* orthorhombic TiHfSi₂O₈ in #21, -1.5% uniaxial strain along [010]: DFT (r2SCAN) cell volume per atom 10.6 A^3/atom
* tetragonal Ir₂LaBaGe₂ in #99: r2SCAN+SOC cell volume per atom 24.2 A^3/atom
* Ti6ZnAl in Pm-3: BEEF-vdW cell volume per atom 16.4 A^3/atom
* trigonal Zn₂LiNi₂Ca in #164: DFT-PBEsol cell volume per atom 15.9 A^3/atom
* B2NAs in P-4m2: optPBE-vdW cell volume per atom 9.8 A^3/atom
* NiCo2SiGe in P-6m2, at 12 GPa: PET-OMat-S (machine-learned potential) cell volume per atom 11.7 A^3/atom
* monoclinic ZnNaRbO₂ in #15: vdW-DF3-opt1 cell volume per atom 15.6 A^3/atom
* tetragonal AgPd₃Ta₂ in #99: DFT (r2SCAN) cell volume per atom 16.1 A^3/atom
* La2TiNbGe2 in P-4m2, +2% biaxial strain in the (001) plane: HISS cell volume per atom 24.5 A^3/atom
* cubic AgNiTe in #216: r2SCAN+rVV10 cell volume per atom 18.6 A^3/atom
* tetragonal InK₂H₅ in #123: DFT (r2SCAN) cell volume per atom 17.8 A^3/atom
* cubic AuNa₃O in #221, +1% biaxial strain in the (001) plane: PBEsol+D3(BJ) cell volume per atom 18.0 A^3/atom
* Li4H2O2BrCl in Pm: SevenNet-l3i5 (machine-learned potential) cell volume per atom 12.9 A^3/atom
* monoclinic Sr₂SiF₈ in #12, +2% uniaxial strain along [001]: DFT (r2SCAN) cell volume per atom 14.3 A^3/atom
* tetragonal AuIr₂Y₃ in #123: hybrid DFT (HSE06) cell volume per atom 20.9 A^3/atom
* BaAg2SnS2Se2 in C2, +1% biaxial strain in the (001) plane: PET-OMat-S+D3(BJ) (machine-learned potential) cell volume per atom 26.4 A^3/atom
* BaPdF6 in Fm-3m: WC cell volume per atom 22.0 A^3/atom
* tetragonal Re₂NbTa₃ in #123: vdW-DF-cx cell volume per atom 16.5 A^3/atom
* trigonal In₂NP in #156, -1.5% biaxial strain in the (0001) plane: DFT (LDA) cell volume per atom 19.3 A^3/atom
* hexagonal Cd₂Ti in #191: DFT (r2SCAN) cell volume per atom 19.7 A^3/atom
* MgAu2SnTe4 in I-4: DFT (r2SCAN) (remark: doubtful: two programs disagree under PBEsol) cell volume per atom 32.9 A^3/atom
* orthorhombic ZnAgSr₂ in #38: BEEF-vdW cell volume per atom 33.1 A^3/atom
* MoF3 in R-3c: mBEEF (remark: not the ground state) cell volume per atom 14.3 A^3/atom [measured: volume 14.10 Å³/atom (diffraction)]
* hexagonal In₃Ir₂Zr₃ in #189: MS2 cell volume per atom 19.8 A^3/atom
* CdI2-type titanium ditelluride: HSE06+D3(BJ) cell volume per atom 24.5 A^3/atom [measured: volume 26.76 Å³/atom (diffraction)]
* In3GaP4 in P3m1: DFT-PBEsol cell volume per atom 24.1 A^3/atom
* MgCdCu2 in Fm-3m: DFT-PBEsol cell volume per atom 15.0 A^3/atom
* monoclinic W₃Ti in #10: DFT-PBEsol cell volume per atom 15.6 A^3/atom
* rhombohedral HfLa₄ in #166, at 2 GPa: DFT-PBEsol cell volume per atom 28.8 A^3/atom
* B11 AuTi in #129, +2.4% uniaxial strain along [001]: rev-vdW-DF2 cell volume per atom 16.9 A^3/atom [measured: unstrained AuTi (Pm-3m): volume 17.23 Å³/atom (diffraction)]
* trigonal Al₃NbTi₂ in #164: DFT-PBEsol cell volume per atom 16.1 A^3/atom
* hexagonal Pb₂Cr in #180: hybrid DFT (HSE06) (remark: not the ground state) cell volume per atom 26.3 A^3/atom